First-principles data

ZrHfNbN3 (space group P3m1), -2.25% biaxial strain in the (0001) plane by r2SCAN (remark: doubtful) → strain energy Es 17.56 meV/atom
Ba2S4Si (space group Ama2, no. 40) by PBEsol → cell volume per atom 27.4 Å3/atom
CoGaMnW (space group I4/mmm, no. 139) by PBEsol → cell volume per atom 12.3 Å3/atom
ordered Mo2.5W0.5Pt (space group C2/m, no. 12) by MACE-MPA-0 (machine-learned potential) → VRH shear modulus G 56.94 GPa, VRH-averaged elastic modulus E 156.7 GPa, highest Γ-point phonon frequency of the simulation cell 165.0 cm⁻¹, mixing enthalpy with respect to P2/m Mo3Pt and P2/m W3Pt 0.145 meV/atom, polycrystalline Poisson's ratio ν (Hill average) 0.376, longitudinal sound velocity vl (polycrystalline) 4.533 km s⁻¹
Sc2MgS4 (space group R3m) by LDA → theoretical direct band gap 1.460 eV [measured: Sc2MgS4 (Fd-3m): band gap = 3.0 eV (powder, 300 K, optical)]
CuSe7SnY3 (space group P63, no. 173) by HSE06 → theoretical direct band gap 1.977 eV
HgPdAu6 (space group I4/mmm) by PBEsol (remark: without LO-TO splitting) → highest optical phonon frequency at Γ 152 cm⁻¹
ordered ZnS0.25Se0.25Te0.5 (space group R3m, no. 160) by r2SCAN → harmonic average of the effective mass of holes over crystal directions 0.280 m_e
F8InPd2 (space group C2/m, no. 12), -1% uniaxial strain along [010] by r2SCAN → a 9.066 Å, length of lattice vector b 6.792 Å, c 4.931 Å, theoretical density 5.318 g/cm³, average nearest-neighbor distance 1.969 Å, shortest center-to-vertex distance in the In coordination polyhedron 2.064 Å
TaW2 (space group Cmcm) by SG4 → average DOS within approximately ±0.2 eV of the Fermi level 0.417 states/eV per atom
YHAt2 (space group P63/mmc) by rVV10 (remark: without LO-TO splitting) → highest optical phonon frequency at Γ 801 cm⁻¹
KInTe2 (space group I-4m2) by r2SCAN → cell volume per atom 36.8 Å3/atom [measured: KInTe2 (I4/mcm): volume = 33.78 Å³/atom (296 K, diffraction)]
Be4Se3O (space group P-43m), +2% uniaxial strain along [110], other dimensions held by LDA → strain energy Es 3.362 meV/atom, uniaxial normal stress (compression negative) 3.899 GPa
Mg4S5Sn (space group Immm, no. 71) by HSE06 → cell volume per atom 19.1 Å3/atom
ilmenite-type ZnGeO3 (space group R-3), +3% biaxial strain in the (11-20) plane by PBEsol (remark: doubtful: two programs disagree under PBEsol) → direction-averaged in-plane stress σip (positive for tension) 3.584 GPa
AuCu2Y3 (space group P4/mmm, no. 123) by HSE06 (remark: without LO-TO splitting) → highest optical phonon frequency at Γ 159 cm⁻¹
ordered Mg0.25Zn0.75S0.75Se0.25 (space group Amm2, no. 38), -3% biaxial strain in the (001) plane by LDA → cell volume per atom 19.9 Å3/atom
NiRu2W (space group P4/mmm, no. 123), -1% uniaxial strain along [001] by WC → average DOS within approximately ±0.2 eV of the Fermi level 0.592 states/eV per atom, ⟨vF⟩ 4.570 10⁵ m/s
AuCaLi (space group Imm2, no. 44), on the lattice of CaAuAg by PBEsol → average DOS within approximately ±0.2 eV of the Fermi level 0.471 states/eV per atom
CuHfTiW (space group Imm2, no. 44) by PBEsol → average DOS within approximately ±0.4 eV of the Fermi level 0.733 states/eV per atom, highest Γ-point phonon frequency of the simulation cell 250.6 cm⁻¹
B3N2P (space group I-4m2, no. 119), at 9 GPa by PBEsol → cell volume per atom 7.4 Å3/atom
S8SnTi3 (space group C2/m, no. 12) by HSE06+D3(BJ) → theoretical bandgap energy 0.35 eV
ordered BaSe0.25Te0.75 (space group Pmmm, no. 47), at 4.5 GPa by PBEsol → cell volume per atom 36.1 Å3/atom
HgSiF6 (space group R-3) by LDA → average ε∞ 2.559, n_avg (long-wavelength limit, mean over directions) 1.600, birefringence (ne − no) 0.019
ferroelectric LiNbO3 (space group R3c) by QSGW → theoretical bandgap energy 6.23 eV [measured: optical gap = 3.78 eV]
AlSiCN (space group P3m1), -2.4% biaxial strain in the (0001) plane by PBEsol (remark: without LO-TO splitting) → highest optical phonon frequency at Γ 844 cm⁻¹
ordered Mg0.25Zn0.75Se0.5Te0.5 (space group Pm, no. 6), on the lattice of CdZn3Se2Te2 by PBEsol → minimum optical phonon frequency ω_min at the Γ point (imaginary modes negative) 42.88 cm⁻¹
Fe2MgO3 (space group Immm, no. 71) by HSE06 (remark: doubtful: this method may have relaxed the cell to another structure than the given one) → theoretical bandgap energy 2.08 eV
GaNSc3 (space group Pm-3m, no. 221) by LDA → polycrystalline Poisson's ratio ν (Hill average) 0.196, longitudinal sound velocity vl (polycrystalline) 7.522 km s⁻¹, polycrystalline transverse sound velocity 4.628 km s⁻¹, elastic Debye temperature θD 606.0 K
F2O6P2Te (space group P-3, no. 147) by HSE06+D3 (remark: doubtful: two programs disagree under rVV10) → c 6.812 Å
Ca4PNBr2 (space group P2/m) by PET-OMAD-S (machine-learned potential) → minimum optical phonon frequency ω_min at the Γ point (imaginary modes negative) 62.14 cm⁻¹
Cr2Sb2Sr (space group P-3m1, no. 164) by HSE12s → cell volume per atom 28.6 Å3/atom